{"compound": "LiGaS2", "space_group": "P-4m2", "system": "on the lattice of LiInS2", "measured": "unstrained LiGaS2 (orthorhombic Pna21): band gap 4.15 eV (single crystal, optical absorption)", "method": "r2SCAN meta-GGA", "calculated smallest direct gap [eV]": 1.974}
{"compound": "ordered PbZr0.5Ti0.5O3", "space_group": "Cm", "method": "MACE-MPA-0 (machine-learned potential)", "lowest zone-centre optic mode frequency (negative when imaginary) [cm⁻¹]": 24.44}
{"compound": "η-Sn4Au", "space_group": "Ccce", "system": "-1.6% uniaxial strain along [001]", "measured": "unstrained Sn4Au (Aea2): volume 24.84 Å³/atom (diffraction)", "method": "MACE-MPA-0 (machine-learned potential)", "average volume per atom [Å^3/atom]": 26}
{"compound": "Ca4PBiBrCl", "space_group": "P2/m", "method": "r2SCAN+D3(BJ)-ATM", "remark": "doubtful: the cell and its end members may not have kept one structure", "mixing energy relative to Ca4PBiBr2 and Ca4PBiCl2 in the P2/m structure [meV atom⁻¹]": 11.10}
{"compound": "Y2SiGeO7", "space_group": "P2_1/m", "method": "r2SCAN meta-GGA", "maximum phonon frequency at Γ (simulation cell) [cm⁻¹]": 1002, "mixing energy relative to Y2Si2O7 and Y2Ge2O7 in the P21/m structure [meV atom⁻¹]": 0.459}
{"compound": "Ir2Si", "space_group": "Fm-3m", "method": "DFT-LDA", "elastic stiffness c44 [GPa]": 46.87, "Poisson's ratio from the Hill-averaged bulk and shear moduli": 0.378, "speed of sound (longitudinal, polycrystalline) [km s⁻¹]": 4.975, "polycrystalline transverse sound velocity [km s⁻¹]": 2.204, "θD from elastic constants [K]": 303.6}
{"compound": "ordered Mg0.25Zn0.75O", "space_group": "I-42m", "system": "+0.5% uniaxial strain along [100]", "method": "rigid-ion Morse (force field)", "average volume per atom [Å^3/atom]": 12}
{"compound": "zinc-blende CdTe", "space_group": "F-43m", "system": "-0.8% uniaxial strain along [110]", "measured": "unstrained CdTe (F-43m): highest zone-centre phonon 141 cm⁻¹ (Raman scattering)", "method": "MACE-MPA-0 (machine-learned potential)", "remark": "without LO-TO splitting", "ω_max(Γ) [cm⁻¹]": 125}